compound & symmetry & system & method & remark & result & observed \\
\hline
orthorhombic perovskite SrRuO$_{3}$ & - & - & GGA-PBEsol & - & mean atomic volume 11.9 Å3/atom & volume = 12.08 Å³/atom (diffraction) \\
CaIn2Si2 & P4mm & - & revTPSS & doubtful & density of electronic states g(E) within roughly 0.2 eV on either side of the Fermi level 0.136 states/eV per atom & - \\
orthorhombic PtAl$_{7}$ & Cmmm & - & GGA-PBE & - & ρ 5.012 g/cc; mean NN distance 2.739 Å; unit cell dimension a 7.911 Å; lattice constant b 11.21 Å; lattice parameter c 2.870 Å; average nearest-neighbor distance at the 12-coordinate Pt site 2.787 Å & - \\
Ge3Si3N8 & C2 & -3% biaxial strain in the (001) plane & MACE-MPA-0 (machine-learned potential) & - & E$_{strained}$ − E$_{unstrained}$ 28.75 meV per atom; half-trace of the in-plane stress tensor (compression negative) -14.91 GPa & - \\
W$_{2}$Se$_{3}$S & - & freestanding sheet, +2% uniaxial strain along a shortest lattice vector & GGA-PBE & - & computed minimum direct energy gap 1.494 eV & - \\
hexagonal CoPd & P-6m2 & +2.4% uniaxial strain along [11-20] & RPBE & - & net magnetization 1.12 Bohr magnetons per atom & unstrained CoPd (phase not stated): saturation moment per atom = 1.16 μB \\
orthorhombic SnS & Pnma & - & LDA & - & compression modulus 43 GPa & bulk modulus = 36.6 GPa (synchrotron powder XRD under pressure) \\
trigonal ScAlTe$_{3}$ & P3m1 & - & PBE+D3(BJ) & without LO-TO splitting & highest Γ-point phonon frequency 307 1/cm & - \\
tetragonal Cd$_{2}$ZrSnO$_{6}$ & P4/mmm & - & GGA-PBEsol & - & computed band gap E$_{g}$ 0.00 eV & - \\
monoclinic LuGaO$_{3}$ & C2/m & - & GGA-PBEsol & - & mean atomic volume 12.9 Å3/atom & - \\
tetragonal Fe$_{3}$Co$_{2}$Ni & P4/mmm & - & GGA-PBEsol & - & density of electronic states g(E) within roughly 0.2 eV on either side of the Fermi level 1.035 states/eV per atom; spin polarisation of the electronic states near the Fermi level -72.72 %; largest on-site spin moment 2.722 μ_B & - \\
GeSi3O8 & C2 & - & PBE0@PBE & - & computed band gap E$_{g}$ 7.52 eV & - \\